DFT results

Formula & Space group & System & Theory & Remark & Result & measured \\
\hline
TaPbSe$_2$ & P6$_3$/mmc, no. 194 & - & r2SCAN+SOC & - & N(E) within ~0.2 eV of E$_F$ 0.458 states/eV per atom & - \\
SbPTe$_3$ & C2/m, no. 12 & - & HSE06+D3(BJ) & doubtful & calculated minimum direct energy gap 0.393 eV & - \\
CdAg$_3$ & Pm$\bar{3}$m, no. 221 & - & MACE-MPA-0 (machine-learned potential) & - & longitudinal wave velocity of the polycrystalline aggregate 3.267 km/s; speed of sound (shear waves, polycrystal) 1.524 km/s; Debye temperature from elastic constants 192.5 K & - \\
Cu$_2$ZnSnS$_4$ & Ama2, no. 40 & - & r²SCAN & - & volume 19.8 Å3/atom & Cu2ZnSnS4 (I-4): volume = 20.02 Å³/atom (293 K, diffraction) \\
Mg$_3$BN$_3$ & P4/mmm, no. 123 & - & r²SCAN & - & volume 10.6 Å3/atom & Mg3BN3 (P63/mmc): volume = 12.46 Å³/atom (diffraction) \\
Mg$_7$ZnO$_8$ & R$\bar{3}$m, no. 166 & - & GGA-PBEsol & - & reciprocal of the direction-averaged inverse hole effective mass 1.518 m₀ & - \\
C4H4GaI3N2 & P-1 & at 6 GPa & LDA & - & volume 14.2 Å3/atom & C4H4GaI3N2 (P-1) at ambient pressure: volume = 19.56 Å³/atom (123 K, diffraction) \\
CO$_2$ & Cmce, no. 64 & - & LDA & - & effective mass of electrons 1.33 m₀ & - \\
Ga$_2$O$_3$ & C2/m, no. 12 & - & GGA-PBEsol & - & volume 11.0 Å3/atom & - \\
La$_5$Lu$_3$Sb$_8$ & R$\bar{3}$m, no. 166 & - & BLYP & doubtful: it includes the strain energy of another functional's geometry & ΔH$_f$ -1.17 eV atom⁻¹ & - \\
Mo4Te7Se & Cm & -2.4% biaxial strain in the (100) plane & rev-vdW-DF2 & - & volume 23.9 Å3/atom & - \\
Ti$_5$Ta & P$\bar{6}$2m, no. 189 & -2.4% uniaxial strain along [0001] & r²SCAN & - & mean transverse strain ε$_{trans}$ 0.702 % & - \\